Calculated properties

Compound, Symmetry, System, Functional, Volume [Å³ per atom], observed
CaCdO2, "P4/mmm, No. 123", periodic 3/3 multilayer, r2SCAN, 13.4, -
LaYTa2O8, "Cm, No. 8", periodic 1/1 multilayer, SevenNet-l3i5 (machine-learned potential), 13.8, -
zirconium germanate (ZrGeO4), "Cmmm, No. 65", -, HSE06, 11.1, ZrGeO4 (I41/a): volume = 10.41 Å³/atom (diffraction)
Hf6FeSe2, P-62m, -, PBEsol, 18.1, -
CuSF, "C2/m, No. 12", -, r2SCAN+D3(BJ), 14.3, -
CaIrPtSiGe, Pmm2, 1 + 1 superlattice, HSE06, 17.6, -
Ti3Ge, Pm-3n, -, PBEsol, 15.5, -
Co, Fm-3m, -, MACE-MPA-0 (machine-learned potential), 10.9, volume = 11.13 Å³/atom (diffraction)